First-principles data

DFT-PBEsol gives monoclinic Al₃Ga₂Sb₂As₃ (Cm) ((001) biaxial strain, ε∥ = +1%, ε⊥ = 0) (remark: without LO-TO splitting) a highest zone-center phonon of 341 cm-1.
DFT-r2SCAN predicts that trigonal V₅Mo (P-3m1) (remark: without LO-TO splitting) has a highest zone-center phonon of 283 cm-1.
PET-MAD-S 1.6 (machine-learned potential) gives orthorhombic ordered Cd₀.₇₅Zn₀.₂₅Te (Pmm2) (remark: without LO-TO splitting) a highest zone-center phonon of 172 cm-1.
MACE-MPA-0 (machine-learned potential) predicts that tetragonal LaPtBN (P4/nmm) (remark: without LO-TO splitting) has a highest zone-center phonon of 986 cm-1.
DFT-PBEsol gives tetragonal CdZnGeSe₄ (I-4) (+2.4% axial strain in the [100] direction) (remark: without LO-TO splitting) a highest zone-center phonon of 274 cm-1.
DFT (LDA) gives Cl (I4/m) (remark: without LO-TO splitting) a highest zone-center phonon of 373 cm-1. In experiments on Cl (Cmce), the highest zone-centre phonon is 540 cm⁻¹ (15 K, Raman spectroscopy).
PET-OMat-S (machine-learned potential) gives α-VIr (Cmmm) (-1.2% uniaxial strain along [010]) (remark: without LO-TO splitting) a highest zone-center phonon of 309 cm-1.
DFT-r2SCAN gives La2CoSn (R3m) (remark: without LO-TO splitting) a highest zone-center phonon of 182 cm-1.
DFT-HSE06 predicts that tetragonal BaCuSn₃ (I4mm) (biaxially strained by -0.5% in the (100) plane) (remark: without LO-TO splitting) has a highest zone-center phonon of 164 cm-1.
HISS gives D022-MgAl₃ (I4/mmm) (remark: without LO-TO splitting) a highest zone-center phonon of 312 cm-1.
PET-OMat-S (machine-learned potential) gives monoclinic V₂Pd₈NiRu (C2/m) (ε = +2.4% along [010], all other strain components zero) (remark: without LO-TO splitting) a highest zone-center phonon of 222 cm-1.
DFT-r2SCAN gives Zr2Zn3Ge (Pmm2) (remark: without LO-TO splitting) a highest zone-center phonon of 274 cm-1.